{"compound": "FeVN2Cl2", "space_group": "P-6m2, No. 187", "system": "S_N, 12.5% S", "method": "rev-vdW-DF2", "electronic DOS in a window of about ±0.4 eV centered on the Fermi energy [states/eV per atom]": 0.321, "spin polarisation near the Fermi level [%]": -27.50, "total spin magnetic moment of the cell [μB]": 16.3, "max. atomic spin moment ms [μB]": 3.391}
{"compound": "TiMo5(100)", "space_group": "P2/m, No. 10", "system": "8.2 Å film", "method": "DFT-PBEsol", "⟨dNN⟩ [Å]": 2.564, "separation of the film's two opposite outermost atomic planes [Å]": 6.803, "shortest interatomic distance d_min [Å]": 2.443}
{"compound": "wurtzite InAs(10-10)", "space_group": "P6_3mc, No. 186", "system": "11.2 Å film", "observed": "InAs (F-43m): surface energy 0.43 J/m² (single crystal, (110) face, indentation)", "method": "DFT-PBE", "surface energy [J/m^2]": 0.42}
{"compound": "CdCrSe2(11-20)", "space_group": "R3m, No. 160", "system": "8.3 Å film", "method": "PET-OMat-S (machine-learned potential)", "surface energy [J/m^2]": 0.29}
{"compound": "NiSbSe", "space_group": "P2_13, No. 198", "observed": "a = 6.087 Å (diffraction)", "method": "DFT-PBEsol", "unit-cell parameter a [Å]": 6.028}
{"compound": "alpha-PbO2-type GeO2(100)", "system": "8.6 Å film", "method": "DFT-PBE", "remark": "doubtful: it includes the strain energy of another functional's geometry", "surface energy [J/m^2]": 1.43}
{"compound": "wurtzite BN(10-10)", "system": "6.6 Å film", "method": "DFT-PBE", "IP [eV]": 5.67}
{"compound": "rutile MnF2", "system": "Ni_Mn, 1 in 8", "method": "LAK", "remark": "doubtful: it includes the strain energy of another functional's geometry", "substitution energy E_sub [eV]": 1.67}
{"compound": "Pb3Sn2Se2S3", "space_group": "C2/m, No. 12", "method": "DFT (r2SCAN)", "computed energy band gap [eV]": 0.21}
{"compound": "Ni5AuZn6", "space_group": "Pmmm, No. 47", "system": "Al_Ni (next to 4 Ni and 8 Zn), 1 in 10", "method": "DFT (r2SCAN)", "electronic DOS in a window of about ±0.4 eV centered on the Fermi energy [states/eV per atom]": 0.357}
{"compound": "SnSSe", "space_group": "Imma", "system": "(110) surface, 10.6 Å film", "observed": "SnSSe (alloy, P-3m1): band gap 1.59 eV (nanostructure, diffuse reflectance)", "method": "r2SCAN+D3(BJ)", "computed energy band gap [eV]": 0.85}
{"compound": "CdHgPCl", "space_group": "R3m, No. 160", "method": "PBE+D3(BJ)", "remark": "doubtful", "isotropic shear modulus μ (Hill approximation) [GPa]": 6.49, "Young's modulus (Voigt–Reuss–Hill average) [GPa]": 18.17, "stiffness matrix element C11 [GPa]": 74.41, "stiffness matrix element C12 [GPa]": 42.75, "stiffness matrix element C13 [GPa]": 11.56, "stiffness matrix element C33 [GPa]": 31.08}
{"compound": "SnSi3", "space_group": "P3m1", "system": "(11-20) surface, 6.0 Å film, hydrogen-capped", "method": "DFT-PBE", "IP [eV]": 5.06}
{"compound": "Mo6IrPt", "space_group": "Pm-3, No. 200", "system": "Cu_Pt, 1 in 4", "method": "DFT-PBEsol", "unit-cell parameter a [Å]": 4.940, "mean dopant–neighbour distance over the 12 closest atoms [Å]": 2.718, "lattice volume change on a per-atom basis [%]": -0.695}
{"compound": "TiPt", "system": "(100) thin film, about 9 Å thick, with Au for the outermost Pt", "method": "DFT-PBE", "⟨dNN⟩ [Å]": 2.739, "thickness d from the bottommost to the topmost atom [Å]": 7.627, "minimum distance d_min from a substitution site to any atom in the rest of the slab [Å]": 2.843}
{"compound": "rock-salt ScN", "space_group": "Fm-3m", "system": "(001) surface, 9.0 Å film", "method": "DFT-PBE", "IP [eV]": 3.53}